DFT results

Crystal & Symmetry & lab value & Theory & Volume per atom [Å^3/atom] \\
\hline
Rb₃AgF₆ & P2₁/c & - & r2SCAN & 20 \\
Ti3Mn & P4/mmm & - & r2SCAN & 15 \\
RbAgBeBr₄ & P2₁/m & - & r2SCAN+rVV10 & 28 \\
Sr₂Rh₂Ge & Fdd2 & - & r2SCAN & 23 \\
LiFeBr3 & Ama2 & - & r2SCAN+U+rVV10 & 24 \\
BaPt₆B₂ & P6/mmm & - & r2SCAN & 17 \\
Ba₂Zn₄Ga₃Si & P-4m2 & - & r2SCAN & 22 \\
MgPd₂Al₂ & P4/mbm & - & r2SCAN & 16 \\
Mo₁₂AlGe₃ & Pmmm & - & r2SCAN & 15 \\
C₁₂H₁₂Br₂CdN₂ & C2/c & - & r2SCAN+rVV10 & 11 \\
Ta4Ru5Rh & C2/m & - & r2SCAN & 15 \\
CuZn₂MnS₄ & I-42m & - & r2SCAN & 19 \\
SrNi4P6 & C2/c & - & r2SCAN & 15 \\
Mg7PdIn2 & C2/c & - & r2SCAN & 22 \\
CuAu8Al2 & P-1 & - & r2SCAN & 17 \\
C₁₇H₁₂Cl₂FeO & P-1 & - & r2SCAN+rVV10 & 10 \\
Na₂CeI₆ & R-3 & - & r2SCAN+rVV10 & 39 \\
SrMgCu₂Zn & Imm2 & - & r2SCAN & 20 \\
Sc₆Ru₅Pd & Immm & - & r2SCAN & 16 \\
Zr₃Co₂Ga₄ & C2/m & - & r2SCAN & 17 \\
Tl₄Ni₇(PO₄)₆ & Cm & volume 12.13 Å³/atom (diffraction) & r2SCAN+U & 12 \\
P₄O₆ & P2₁/m & volume 16.60 Å³/atom (diffraction) & r2SCAN+rVV10 & 15 \\
KMgInCl6 & P-31c & - & r2SCAN+rVV10 & 27 \\
Zr₂AgSn & P4/mmm & - & r2SCAN & 21 \\